NaLaTi2O6 (P4/mmm) by LDA => calculated band gap 1.93 eV
FeNiB₂ (P2₁/m, monoclinic), +1.5% strain applied along the [100] axis by PBEsol => calculated band gap 0.00 eV
HfPtS₂Se₂ (P2/m, monoclinic), [001], [010] shear strain component = +3.38% by HSE03 => calculated band gap 0.83 eV
PbSnO₃ (P4/mbm, tetragonal) by HSE06@PBE => calculated band gap 2.44 eV [measured: PbSnO3 (Fd-3m): band gap 2.8 eV (powder, UV-vis diffuse reflectance)]
Ca2TiSiO6 (P4/mmm), +1% uniaxial strain along [110], other dimensions held by PBEsol => calculated band gap 1.72 eV
ordered Cd₀.₇₅Hg₀.₂₅Te (Pm, monoclinic), -3% strain applied along the [010] axis by HSE06@PBE => calculated band gap 0.81 eV [measured: Cd0.75Hg0.25Te (alloy, F-43m): optical gap 1.15 eV (film, electrodeposited as x = 0.72, annealed at 300 C with Hg loss, optical absorption)]
ZnSnN₂ (R3m, rhombohedral) by r2SCAN+rVV10 => calculated band gap 0.00 eV
LaAgSTe (P21/c), -0.8% biaxial strain in the (010) plane by PBE0@PBE => calculated band gap 2.10 eV
GaB₁₂C₂ (R-3m, rhombohedral), +1.2% strain applied along the [0001] axis by PBE+D3 => calculated band gap 0.00 eV
Ag₂CuSn (Pmm2, orthorhombic), (010)-plane biaxial strain: +1% by PBE => calculated band gap 0.00 eV
NbWS₂Se₂, two-dimensional (2D) nanosheet, -0.75% in-plane biaxial strain by r2SCAN+rVV10 => calculated band gap 0.00 eV
LiAlI₄, two-dimensional (2D) nanosheet by PBEsol => calculated band gap 1.53 eV